First-principles data

Crystal & Space group & System & Functional & Calculated E$_g$ [eV] & lab value \\
\hline
cubic lanthanum aluminate & Pm-3m, #221 & pressurized to 2 GPa & r²SCAN & 4.1 & LaAlO3 (R-3c) at ambient pressure: band gap 5.6 eV (single crystal, optical measurement) \\
TiPtSi4 & Amm2 & - & rSCAN & 0.0 & - \\
Pb$_3$ZrSn$_2$O$_9$ & P-3m1, #164 & with the lattice vectors of Pb$_3$ZrTi$_2$O$_9$ & PBE0 & 4.6 & - \\
AgP$_2$BiSe$_6$ & - & two-dimensional (2D) nanosheet & revPBE+D3(BJ) & 1.4 & - \\
Ta$_2$Nb$_2$VN$_5$ & Imm2, #44 & pressurized to 6 GPa & PBEsol & 0.0 & - \\
β-Sn3N4 & P63/m & - & LAK & 0.9 & Sn3N4 (γ, spinel, Fd-3m): band gap 1.6 eV (direct, approximate) \\
silicon carbide & Cm, #8 & - & HSE06@PBE & 3.0 & SiC (6H, P63mc): band gap 3.03 eV \\
YTlOSe & Pmm2 & +1.6% biaxial strain in the (010) plane & PBE & 0.6 & - \\
ScCl3 & - & sheet & PBEsol & 3.9 & - \\
strontium aluminum tantalate & P4/mmm, #123 & uniaxially strained by -1% along [100] & HSE06@PBE & 3.0 & - \\
ordered Sn$_{0.5}$Si$_{0.5}$O$_2$ & Cmmm, #65 & -1.5% isotropic strain within the (100) plane & GW (G0W0 from LDA) & 4.6 & - \\
ordered GeS$_{0.5}$Se$_{0.5}$ & R-3m, #166 & pressurized to 0.5 GPa & HSE06 & 0.0 & GeS0.5Se0.5 (alloy, Pnma) at ambient pressure: band gap 1.28 eV (optical absorption) \\